First-principles data

[r2SCAN+rVV10] CsAg2LaCl6 (C2/c): mean atomic volume = 31.6 Å3/atom
[r²SCAN] Sr6Ag3Fe5O10Se4 (C222, no. 21): mean atomic volume = 16.0 Å3/atom
[r²SCAN] La2Zn2Al (Cmmm, no. 65): mean atomic volume = 24.4 Å3/atom
[r²SCAN] K4Ni(N3)6·2H2O (P-1, no. 2): mean atomic volume = 13.5 Å3/atom; vs experiment: volume = 13.71 Å³/atom (diffraction)
[r²SCAN] Sc12Pt6In (Im-3, no. 204): mean atomic volume = 21.2 Å3/atom
[r²SCAN] V3CoRh2 (Cmmm, no. 65): mean atomic volume = 13.0 Å3/atom
[r²SCAN] Hf2ZrNi4Bi2Sb2 (I-42m, no. 121): mean atomic volume = 20.6 Å3/atom
[r²SCAN] Sc4CS3 (Cmmm, no. 65): mean atomic volume = 16.5 Å3/atom
[r2SCAN+U] gadolinium nickelate (GdNiO3) (R-3c, no. 167): mean atomic volume = 10.7 Å3/atom
[r²SCAN] Rb3EuSb2O6 (P-3m1, no. 164): mean atomic volume = 20.7 Å3/atom
[r2SCAN+rVV10] InSnSe (P-3m1, no. 164): mean atomic volume = 31.5 Å3/atom
[r2SCAN+U+rVV10] FrV2Br6 (C2/m, no. 12): mean atomic volume = 35.7 Å3/atom